crystal & space group & case & method & remark & result & measured \\
\hline
YScInN3 & P3m1 & point defect V(Sc)[0], 24-site supercell & DFT-PBEsol & - & largest single-site spin moment (m_max) 0.159 μ_B & - \\
Mg2Hg & Pnma & (100) surface, 6.1 Å film & DFT-PBEsol & - & calculated bandgap energy 0.00 eV & bulk Mg2Hg (phase not stated): band gap = 0 eV (a metal, no gap) \\
IrCuAl4 & I422 & point defect B(i)[0], 24-site supercell & DFT-PBE & - & largest displacement of a host atom 0.439 Å & - \\
rhombohedral Bi2Se3 & R-3m & two-dimensional crystal, layer count 2 & DFT-HSE06 & - & VBM depth below vacuum 5.89 eV & - \\
InGaAl3As5 & Cm & - & vdW-DF2 & - & cell volume per atom 26.6 Å^3/atom & - \\
MgZn3O4 & I222 & -1.5% biaxial strain in the (100) plane & HSEsol & - & calculated largest spacing between adjacent energy levels near the Fermi level 2.857 eV; calculated ε(lowest unoccupied) − ε(highest occupied) 2.857 eV & Mg0.25Zn0.75O (alloy, wurtzite, P63mc): band gap = 3.8 eV (film, 300 K, optical absorption) \\
Ta2O5 & Cmmm & F substituting for O (site 3 of 3), 1 in 20 & SevenNet-0 (machine-learned potential) & - & substitution energy E_sub 0.11 eV & - \\
SnGe & F-43m & (110)-oriented surface, H-terminated 11.0 Å slab & DFT-PBEsol & - & VBM depth below vacuum 4.40 eV & - \\
MgPb & Pmma & (001)-oriented surface, d_slab = 5.3 Å & DFT (LDA) & - & electron work function 3.96 eV & - \\
Al3GaPSb3 & Amm2 & - & DFT-PBEsol & doubtful & Debye temperature from elastic constants 287.7 K & - \\
Hf2SSe3 & P-3m1 & two-dimensional crystal, 1-layer slab & PBE+D3(BJ) & - & energy of cleavage 0.41 J/m2 & - \\
zinc-blende HgTe & - & (110)-oriented surface, d_slab = 4.6 Å & DFT-PBEsol & - & mean nearest-neighbour (NN) spacing 2.743 Å; slab thickness between the outermost nuclei 2.815 Å; smallest interatomic separation 2.743 Å & - \\